Computed values

monoclinic In2AlGaN4 (Cm, No. 8), (100) in-plane biaxial strain of +1%, no out-of-plane cell relaxation by HSE06@PBE -> computed bandgap 1.77 eV
Rb4PtPd (R-3m) by PET-OMat-S (machine-learned potential) -> cell volume per atom 44.0 A^3/atom
CdPbO2 (P4/nmm) by rev-vdW-DF2 -> enthalpy of formation -1.07 eV atom⁻¹
tetragonal Pb2ZrTiO6 (P4mm, No. 99), biaxial ε_∥ = -3.6%, (110) plane by GGA-PBE -> computed lowest direct band-gap energy E_dir 2.536 eV
orthorhombic W2Rh3Co3 (Amm2, No. 38), +1% uniaxial strain parallel to [001] by GGA-PBEsol -> unit cell dimension a 4.199 Å, length of lattice vector b 5.280 Å, unit-cell edge length c 9.177 Å, density 13.93 g/cm^3, average nearest-neighbor distance ⟨d_NN⟩ 2.561 Å, shortest bond length from Co to its first coordination sphere 2.533 Å
SnPbSeTe, atomically thin sheet by HSE06@PBE (remark: doubtful) -> electron affinity (EA) 3.10 eV
β-MoGe2 (I4/mmm), +1.2% shear strain between [100] and [001] by r²SCAN+rVV10 -> computed bandgap 0.00 eV; vs measured: unstrained MoGe2 (phase not stated): band gap = 0 eV (metallic, no gap)
BaMnO2 (R-3m) by PET-OMat-S (machine-learned potential) -> lowest optical-branch frequency at the BZ center (negative for an imaginary mode) 63.22 cm-1
monoclinic BaPbZr2O6 (Pm, No. 6) by DFT-LDA -> average Pb-site bond length (4 nearest neighbors) 2.570 Å
tetragonal TaTiRu2 (P4/mmm, No. 123), biaxial ε_∥ = +1.5%, (100) plane by MACE-MPA-0 (machine-learned potential) -> cell volume per atom 15.4 A^3/atom
monoclinic SnSi4Ge5 (Cm, No. 8) by GFN1-xTB (tight binding) -> cell volume per atom 23.9 A^3/atom
ZrC (Fm-3m), on the lattice of TaC by GGA-PBE -> DOS within ~0.2 eV of E_F 0.136 states/eV per atom, shear modulus (VRH average) 223.6 GPa, VRH-averaged elastic modulus E 563.5 GPa, C11 825.2 GPa, C12 175.2 GPa, C44 173.4 GPa; vs measured: unstrained ZrC (B1, Fm-3m): Young's modulus = 400 GPa; unstrained ZrC (Fm-3m): shear modulus = 162 GPa, C11 = 470 GPa (roughly, at room temperature, from phonon dispersion curves), C12 = 100 GPa (roughly, at room temperature, from phonon dispersion curves), C44 = 160 GPa (roughly, at room temperature, from phonon dispersion curves)